| compound | symmetry | case | method | remark | result | observed |
|---|---|---|---|---|---|---|
| Mg3SbN | Pm-3m | (310) surface | DFT (r2SCAN) | - | specific surface energy 1.1 J m⁻² | - |
| Zn12PbSn5Si6P24 | #5 | - | r2SCANh | - | calculated band gap including spin-orbit coupling 1.71 eV; volumetric mass density 4.16 g cm⁻³; ΔE vs. competing phases 23 meV per atom | - |
| TaO2 (tantalum dioxide) | #88 | (101) face | DFT (r2SCAN) | perhaps lowered by a distortion | specific surface energy 1.3 J m⁻² | - |
| AgHg2InS4 (silver mercury indium sulfide) | #121 | - | r2SCAN+rVV10 | - | formation enthalpy -0.4 eV per atom | - |
| spinel titanium disulfide | - | - | r2SCAN+rVV10 | - | compression modulus 58 GPa | TiS2 (P-3m1): bulk modulus 45.9 GPa (by x-ray diffraction under pressure) |
| Er5Pd2Cu2 intermetallic | #139 | (109) face | DFT (r2SCAN) | - | work function Φ 3.3 eV | - |
| Mg2Ta5C6 | R-3m | - | DFT (r2SCAN) | - | net spin moment 0.0 Bohr magnetons per atom | - |
| Ti15S16 (titanium sulfide) | #8 | - | DFT (PBEsol) | - | volumetric mass density 4.46 g cm⁻³; ΔE vs. competing phases 35 meV per atom; density of states at the Fermi level 0.31 per eV per atom | - |
| ZrO2 (zirconia) | #148 | (10-11) face | DFT (r2SCAN) | - | specific surface energy 0.9 J m⁻² | ZrO2 (monoclinic, P21/c): mean surface energy 1.9 J/m² (surface enthalpy, derived from experimental data) |
| Ag16MnAl7SiB7O32 | P1 | - | DFT (r2SCAN) | the magnetic order is undecided | net spin moment 0.1 Bohr magnetons per atom | - |
| Ca2Al2Ge2Te | #156 | - | r2SCANh | - | net spin moment 0.0 Bohr magnetons per atom | - |
| Zn7Be24GeTe32 | #160 | (11-20) face | DFT (r2SCAN) | - | specific surface energy 0.3 J m⁻² | - |
| CuCrO4 | P-1 | (001) surface | r2SCAN+U+rVV10 | - | specific surface energy 0.2 J m⁻² | - |
| La3CuSiS7 | #173 | - | hybrid DFT (HSE06) | - | formation enthalpy -1.8 eV per atom | - |
| Cu4TiS4 | P-43m | - | hybrid DFT (HSE06) | - | calculated min. direct gap 2.64 eV; volumetric mass density 4.47 g cm⁻³; ΔE vs. competing phases 10 meV per atom | - |
| Ru4SeS7 | #146 | - | DFT (r2SCAN) | - | cell volume per atom 15 Å3/atom | - |
| Co3Ir2Ga4Al2 intermetallic | #164 | (11-20) face, spin-unpolarized | DFT (PBEsol) | - | work function Φ 4.9 eV | - |
| Ba2CoUO6 (barium cobalt uranium oxide) | #225 | - | r2SCAN+U | - | modulus of elasticity in shear 52 GPa; Young modulus 137 GPa | - |
| Zn8Se7S | F-43m | (110) surface | DFT (r2SCAN) | - | specific surface energy 0.4 J m⁻² | - |
| orthorhombic TiNiSi | #62 | (112) face, spin-unpolarized | DFT (r2SCAN) | - | specific surface energy 2.4 J m⁻² | - |
| KNi2P4 (potassium nickel phosphide) | #139 | - | DFT (r2SCAN) | - | modulus of elasticity in shear 43 GPa; Young modulus 113 GPa | - |
| HoB4 (holmium tetraboride) | #127 | - | DFT (r2SCAN) | 4f levels left out | calculated bandgap 0.0 eV | - |
| RbCl·H2O | #25 | - | r2SCAN+rVV10 | - | net spin moment 0.0 Bohr magnetons per atom | - |
| BiCu3Al4O12 (bismuth copper aluminum oxide) | #204 | - | hybrid DFT (HSE06) | - | calculated bandgap 2.5 eV | - |